First-principles data

With r²SCAN+rVV10, we obtain for monoclinic potassium tetrafluoroargentate(II) a volume of 16.9 Å³ per atom. In the lab, K2AgF4 (Cmce) shows a volume of 17.95 Å³/atom (200 K, diffraction).

Calculations on hexagonal gadolinium platinum antimonide GdPtSb (#186) with r²SCAN yield a volume of 22.9 Å³ per atom.

With r²SCAN, we obtain for orthorhombic potassium hexafluorohafnate (K2HfF6) (#66) a volume of 15.2 Å³ per atom.

With r²SCAN+U+rVV10, we obtain for K2CoCl6 (I4/mmm) a volume of 23.8 Å³ per atom.

With HSE06, we obtain for orthorhombic silicon nitride imide (Si2N3H) (#36) a volume of 10.0 Å³ per atom.

With r²SCAN, we obtain for NaTiTaO5 (P21/m) a volume of 13.7 Å³ per atom.

Calculations on Ba3Ir2O9 (R-3m) with r²SCAN yield a volume of 14.0 Å³ per atom.

With r²SCAN, we obtain for orthorhombic strontium nickel silicide SrNi5Si3 (#63) a volume of 14.0 Å³ per atom.